According to HSE06, NaCd2AlF8 (space group No. 65) has a calculated bandgap energy of 6.40 eV.

According to HSE06, MgWO3(TeO3) (space group No. 146) has a calculated bandgap energy of 4.41 eV.

At the HSE06 level, Ba2UCmO6 (space group No. 225) shows a calculated bandgap energy of 3.89 eV.

According to HSE06, SrPtWO6 (space group P312) has a calculated bandgap energy of 3.42 eV.

At the HSE06 level, Sn3GeTe4 (space group P4/mmm) shows a calculated bandgap energy of 0.00 eV.

At the HSE06 level, NaNb6O15F (space group No. 38) shows a calculated bandgap energy of 3.02 eV.

According to HSE06, LuH2Br (space group R-3m) has a calculated bandgap energy of 2.32 eV.

At the HSE06 level, UAu2Si2 (space group No. 129) shows a calculated bandgap energy of 0.00 eV. When UAu2Si2 (I4/mmm) is measured, the band gap is 0 eV (a metal, no gap).

According to HSE06, Rb2LiSrBr5 (space group No. 36) has a calculated bandgap energy of 5.54 eV.

According to HSE06, ReOBr4 (space group No. 87) has a calculated bandgap energy of 0.49 eV.

At the HSE06 level, CeGdCu2O2Te2 (space group P4mm) shows a calculated bandgap energy of 2.17 eV.

According to HSE06, Zr2Pt2GaBi (space group No. 122) has a calculated bandgap energy of 1.25 eV.

At the HSE06 level, C14H28N4O18S2V2 (space group P-1) shows a calculated bandgap energy of 4.00 eV.

At the HSE06 level, LiNpNSe (space group R-3m) shows a calculated bandgap energy of 1.88 eV.

According to HSE06, Rb2LiSbF6 (space group No. 225) has a calculated bandgap energy of 5.45 eV.

According to r2SCAN, Mg8Ru (space group No. 139) has a calculated bandgap energy of 0.00 eV.

According to HSE06, K5Li2NdF10 (space group No. 62) (remark: 4f levels left out) has a calculated bandgap energy of 8.83 eV.

According to r2SCAN, YBiO3 (space group No. 12) has a calculated bandgap energy of 2.68 eV. Measurements on YBiO3 (defective fluorite-type cubic, Fm-3m) find a smallest direct gap of 3.6 eV (film, spectroscopic ellipsometry and optical transmission).

According to r2SCAN, Ba6IrAg (space group P-31c) has a calculated bandgap energy of 0.00 eV.

At the r2SCAN level, HfFeH3 (space group Cmcm) shows a calculated bandgap energy of 0.16 eV.

At the HSE06 level, C16H17NO2S (space group No. 4) shows a calculated bandgap energy of 4.81 eV.

At the HSE06 level, Cs4RbK3H8 (space group No. 166) shows a calculated bandgap energy of 3.41 eV.

According to HSE06, Na2LiUCl6 (space group R3) has a calculated bandgap energy of 3.40 eV.

At the HSE06 level, K2Sc2HfSe6 (space group No. 12) shows a calculated bandgap energy of 1.99 eV.

According to HSE06, Bi2NiScO6 (space group No. 7) has a calculated bandgap energy of 1.04 eV.

According to HSE06, MgCo5MnO12 (space group No. 1) has a calculated bandgap energy of 2.44 eV.

According to HSE06, TlYGeCl6 (space group P312) has a calculated bandgap energy of 4.55 eV.

According to HSE06, NaInPaCl6 (space group No. 163) has a calculated bandgap energy of 3.37 eV.

At the r2SCAN level, Rb4NpPu3O8 (space group No. 166) shows a calculated bandgap energy of 0.65 eV.

At the r2SCAN+rVV10 level, C10H9AuBrNS (space group No. 2) shows a calculated bandgap energy of 3.16 eV.

At the HSE06 level, RbLiCdCl4 (space group No. 11) shows a calculated bandgap energy of 5.00 eV.

At the HSE06 level, CoCrSbO6 (space group No. 102) shows a calculated bandgap energy of 2.21 eV.